optB88-vdW run on CuPt-ordered In₀.₅Al₀.₅P(112̄0) slab, 4.1 Å film finished: electron affinity χ = 3.87 eV
HSE06@PBE run on 4H-SnS₂, 2D form, 4 layers finished: computed band gap Eg = 2.03 eV; vs experiment: bulk SnS2 (4-layer polytype, P63mc): band gap 2.22 eV (optical absorption)
rVV10 run on Mo₂SSe₂Te (P3m1), Br_Se center (site 1 of 2), 1 in 8 (remark: doubtful: it includes the strain energy of another functional's geometry) finished: substitutional energy = 0.52 eV
PBE run on CoNiCu4 (R-3m), neutral Cu-on-Ni antisite, 24-atom cell, from the pure elements finished: defect formation enthalpy ΔHf = -0.15 eV
LDA run on InGaSSe (R3m) (remark: doubtful: it includes the strain energy of another functional's geometry) finished: formation energy from the elements = -0.58 eV/atom
PBE run on BaCO₃ (C2/m) (remark: doubtful: it includes the strain energy of another functional's geometry) finished: formation energy from the elements = -2.26 eV/atom; vs experiment: BaCO3 (witherite, Pnma): formation enthalpy -1216.3 kJ/mol (298 K)
HSE06@PBE run on anatase-type SnO2 (I41/amd) finished: computed band gap Eg = 3.25 eV; vs experiment: SnO2 (tetragonal): band gap 3.6 eV (bulk value)
r2SCAN run on face-centered cubic Th(110) slab, 7.0 Å film finished: surface energy per unit area = 1.30 J m-2
PBEsol run on FeCoNi (P3m1), (11-20) surface, 3.7 Å film finished: surface energy per unit area = 2.71 J m-2
PBEsol run on WMoGeSi₃(110) slab (P4mm), 9.1 Å film finished: workfunction = 4.37 eV
PBE run on Zr3O (R-3c), N substituting for O, 1 in 8 finished: substitutional energy = 1.73 eV
PBE+D3(BJ) run on TiVS₄ (titanium vanadium sulfide) (P2/m) finished: N(E) within ~0.2 eV of EF = 0.567 states/eV per atom